DFT results

According to r2SCAN+rVV10, SnGe₂Sb (C2/m) has an atomic volume of 25.7 Å3/atom. According to r²SCAN, Ba₃CS (C2/m) has an atomic volume of 40.9 Å3/atom. According to r²SCAN, ScZn₂Ga (Cm) has an atomic volume of 16.8 Å3/atom. At the r2SCAN+rVV10 level, AgInSe₂ (silver indium selenide) (R-3m) shows an atomic volume of 22.2 Å3/atom. Measurements on AgInSe2 (I-42d) find a volume of 27.27 Å³/atom (diffraction). According to r2SCAN+U, BaCo₂GeO₆ (I4/mmm) has an atomic volume of 13.6 Å3/atom. According to r2SCAN+rVV10, Pd2Se3 (P63/mmc) (no spin) has an atomic volume of 18.9 Å3/atom. At the r2SCAN+rVV10 level, PtMoO₅ (P2₁/c) shows an atomic volume of 11.5 Å3/atom. According to r²SCAN, Al2WO5 (C2/m) has an atomic volume of 10.9 Å3/atom. At the r²SCAN level, Hf₆MnTe₂ (P-62m) shows an atomic volume of 20.7 Å3/atom. According to r2SCAN+rVV10, Sc₂O₃ (scandium oxide) (R-3c) has an atomic volume of 11.6 Å3/atom. As measured, Sc2O3 (Ia-3) has a volume of 11.92 Å³/atom (diffraction). At the r²SCAN level, FeIn₂Si (Cm) shows an atomic volume of 18.8 Å3/atom. At the r2SCAN+rVV10 level, ZnS₂ (zinc disulfide) (P6₃/mmc) shows an atomic volume of 20.3 Å3/atom.